{"formula": "Sc3InAlN5 (scandium indium aluminum nitride)", "sg": "Imm2", "case": "(010) facet, 6.8 Å slab", "xc": "PBE", "ionization energy [eV]": 4.01}
{"formula": "In2AlP2As", "sg": "Imm2", "case": "(010) facet, 12.4 Å slab", "xc": "PBE", "computed minimum direct energy gap [eV]": 1.212}
{"formula": "CaMgRb2F6 (calcium magnesium rubidium fluoride)", "sg": "Fm-3m", "xc": "PET-MAD-S 1.6+D3(BJ) (machine-learned potential)", "remark": "doubtful: the cell and its end members may not have kept one structure", "ΔE_mix vs. Pm-3m MgRbF3 and Pm-3m CaRbF3 [meV atom⁻¹]": -11.46}
{"formula": "SnPbSi2Ge4", "sg": "I-4", "xc": "LAK", "average volume per atom [Å³ per atom]": 26.6}
{"formula": "alpha-cristobalite GeO2", "sg": "P41212", "xc": "revPBE", "hole eff. mass (directional harmonic avg.) [mₑ]": 2.748}
{"formula": "ullmannite nickel antimony sulfide", "xc": "PBEsol", "average volume per atom [Å³ per atom]": 16.7, "observed": "volume 16.95 Å³/atom (diffraction)"}
{"formula": "ZrHf3O8 (zirconium hafnium oxide)", "sg": "Cmmm", "case": "(100) facet, 10.3 Å slab", "xc": "r2SCAN", "ionization energy [eV]": 7.21}
{"formula": "iron (Fe)", "sg": "Fm-3m", "case": "(001) facet, 3.4 Å slab", "xc": "vdW-DF-cx", "total magnetic moment per atom [μ_B/atom]": 2.69}
{"formula": "Hf5C2N3", "sg": "C2/m", "case": "neutral B_i, supercell of 30 atoms", "xc": "PBEsol", "average DOS within approximately ±0.4 eV of the Fermi level [states/eV per atom]": 0.238}
{"formula": "intermetallic RuNiAl3", "sg": "I4mm", "case": "neutral Al_Ni, supercell of 25 atoms", "xc": "PBEsol", "mean outward NN displacement Δr around the defect [Å]": 0.033, "maximum displacement of a host atom from its unrelaxed position [Å]": 0.138}
{"formula": "HfTiN2", "sg": "P4/mmm", "xc": "LDA", "average volume per atom [Å³ per atom]": 10.2}
{"formula": "InAlN2", "sg": "R3m", "case": "(11-20) surface, 8.3 Å film", "xc": "LAK", "electron affinity [eV]": 4.05}
{"formula": "cupric oxide (CuO)", "sg": "P42/mmc", "xc": "PBEsol", "remark": "doubtful: it includes the strain energy of another functional's geometry", "E_form [eV per atom]": -0.60, "observed": "CuO (monoclinic, C2/c): formation enthalpy -157.3 kJ/mol"}
{"formula": "Ti5VN6 (titanium vanadium nitride)", "sg": "C2/m", "case": "(100) facet, 12.6 Å slab", "xc": "PBEsol", "work function φ [eV]": 3.06}
{"formula": "TiNbSi4 (titanium niobium silicide)", "sg": "Amm2", "case": "(010) facet, 7.1 Å slab", "xc": "PBEsol", "remark": "doubtful: it includes the strain energy of another functional's geometry", "specific surface energy [J/m²]": 2.14}
{"formula": "Cs2Li2Br3Cl", "sg": "P4mm", "xc": "PBE", "hole eff. mass (directional harmonic avg.) [mₑ]": 0.913, "VRH shear modulus G [GPa]": 5.67, "E_VRH [GPa]": 15.09, "maximum zone-centre vibrational frequency of the computational cell [cm-1]": 366.1, "ΔE_mix vs. P4/nmm CsLiBr2 and P4/nmm CsLiCl2 [meV atom⁻¹]": 6.552, "Poisson's ratio (Voigt–Reuss–Hill average)": 0.329}
{"formula": "ZrMoSe4 (zirconium molybdenum selenide)", "sg": "Cm", "case": "two-dimensional crystal, 2 monolayers", "xc": "PBE+D3(BJ)", "average DOS within approximately ±0.2 eV of the Fermi level [states/eV per atom]": 0.550}
{"formula": "tetragonal BaNi2As2", "sg": "I4/mmm", "xc": "PET-OMat-S (machine-learned potential)", "average volume per atom [Å³ per atom]": 20.3}
{"formula": "InAlPAs", "sg": "Pmm2", "xc": "PBEsol", "VRH shear modulus G [GPa]": 34.93, "E_VRH [GPa]": 89.82, "Poisson's ratio (Voigt–Reuss–Hill average)": 0.286, "v_L (polycrystal) [km/s]": 5.213, "polycrystalline shear wave velocity [km/s]": 2.854, "Debye characteristic temperature from elastic data [K]": 328.6}
{"formula": "Ba2Mn2OSe2F2", "sg": "I4/mmm", "case": "(100) facet, 4.2 Å slab", "xc": "PBEsol", "ionization energy [eV]": 4.11}
{"formula": "PtSTe", "sg": "P3m1", "case": "(11-20) surface, 7.7 Å film", "xc": "PBE", "specific surface energy [J/m²]": 0.80}
{"formula": "magnesium telluride (MgTe)", "sg": "I4/mmm", "case": "Sb_Mg, 6.25% Sb doping, +1.5% biaxial strain in the (001) plane", "xc": "r2SCAN", "computed maximum bandgap in the neighbourhood of the Fermi energy [eV]": 0.959, "computed energy gap between occupied and unoccupied states [eV]": 0.000, "observed": "undoped MgTe (zincblende, F-43m): band gap 3.4 eV (direct, low temperature)"}
{"formula": "Sr2FeO4 (strontium iron oxide)", "case": "slab cut parallel to the (001) plane, ~12 Å thick, indexed on the ordered crystal's axes", "xc": "PBE", "maximum atom-resolved spin moment [Bohr magnetons]": 2.795}
{"formula": "LaPd2Ge2 (lanthanum palladium germanide)", "sg": "I4/mmm", "xc": "PBE", "E_form [eV per atom]": -0.85}
{"formula": "MgGeTiSnO6", "sg": "R3", "xc": "PBE", "average volume per atom [Å³ per atom]": 12.1}
{"formula": "In2NP", "case": "slab cut parallel to the (100) plane, slab thickness of about 8 Å, indexed in the ordered cell, P atoms nearest the surface replaced with Sb", "xc": "r²SCAN+D4", "ionization energy [eV]": 5.26}
{"formula": "CsAlH4", "sg": "Pnma", "xc": "AM05", "remark": "doubtful: it includes the strain energy of another functional's geometry", "E_form [eV per atom]": -0.16, "observed": "CsAlH4 (phase not stated): formation enthalpy -165 kJ/mol (298 K)"}
{"formula": "RbTlTe", "sg": "Pnma", "case": "neutral Tl-on-Rb antisite, 24-atom cell", "xc": "HSE06", "computed maximum bandgap in the neighbourhood of the Fermi energy [eV]": 1.704, "computed energy gap between occupied and unoccupied states [eV]": 1.704}
{"formula": "MgSnAs2 (magnesium tin arsenide)", "sg": "R3m", "xc": "PET-OMat-S (machine-learned potential)", "c44 [GPa]": 15.88}
{"formula": "MoGeSi", "sg": "Cmcm", "case": "(001) facet, 11.6 Å slab", "xc": "PBE", "mean NN distance [Å]": 2.582, "distance between the top and bottom atomic planes of the slab [Å]": 9.646, "shortest interatomic distance d_min [Å]": 2.547}
{"formula": "MgCd2SeTe2", "sg": "P3m1", "case": "(11-20) facet, 4.5 Å slab", "xc": "LDA", "ionization energy [eV]": 5.91}
{"formula": "HfTiC2 (hafnium titanium carbide)", "sg": "R-3m", "case": "neutral N_i, supercell of 28 atoms", "xc": "optB88-vdW", "average DOS within approximately ±0.4 eV of the Fermi level [states/eV per atom]": 0.203}